Simulation summary

Compound & Space group & System & expt. & Functional & Remark & Result \\
\hline
In4SSe2Te & P3m1 & - & - & PET-OMat-S+D3(BJ) (machine-learned potential) & - & shear modulus (Hill average) 13.31 GPa; Young's modulus (Hill average) 34.49 GPa; elastic constant C11 59.82 GPa; elastic constant C12 22.14 GPa; elastic constant C13 14.13 GPa; elastic constant C33 39.64 GPa \\
Cd3S5TeZn3 & P3m1 & - & - & r2SCAN & - & hole mass (harmonic mean over directions) 0.318 m_e \\
C2Fe3Ru3Sc2 & P-4m2 & - & - & revPBE & - & density of states within about 0.2 eV of the Fermi level 0.943 states/eV per atom; spin polarisation near the Fermi level -46.15 %; largest spin moment on one atom 1.110 μB \\
ZrW2Mo & P2/m & +4.5% shear strain between [001] and [010] & - & PBE & - & mean distance to the nearest neighbour 2.737 Å; shortest distance from Zr to its first shell of neighbours 2.781 Å; longest distance from Zr to its first shell of neighbours 2.881 Å \\
ordered Ta0.5Nb0.5Rh3 & P4/mmm & - & - & PET-OMat-S (machine-learned potential) & - & elastic constant C44 179.9 GPa; Poisson's ratio (Hill average) 0.258; longitudinal speed of sound in a polycrystal 5.901 km/s; transverse speed of sound in a polycrystal 3.370 km/s; elastic Debye temperature 454.3 K \\
Pb2ZrTiO6 & Pmm2 & - & - & PBE & doubtful & hole mass (harmonic mean over directions) 0.580 m_e \\
BaBiHfNaO6 & P42/mmc & - & - & r2SCAN & - & energy of formation -2.5 eV per atom \\
BiPbSbTe4 & I-4m2 & at 4 GPa & - & vdW-DF-C09 & - & volume 33 Å³ per atom \\
Co6FeMn & P4/mmm & +0.8% biaxial strain in the (110) plane & - & SevenNet-0 (machine-learned potential) & - & energy relative to the unstrained cell 1.189 meV/atom; mean in-plane stress, positive in tension 2.180 GPa \\
Bi2SeTe2 & R-3m & - & band gap 0.29 eV (maximum of Bi2Te3-Bi2Se3 alloy series, near this composition) & r2SCAN+rVV10 & - & calculated band gap 0.2 eV \\
wurtzite zinc(II) oxide & P63mc & - & band gap 3.2 eV (300 K) & GLLB-SC & - & calculated band gap 2.4 eV \\
indium(III) fluoride (InF3) & R-3c & started as R-3c & volume 15.19 Å³/atom (diffraction) & vdW-DF-C09 & - & volume 14 Å³ per atom \\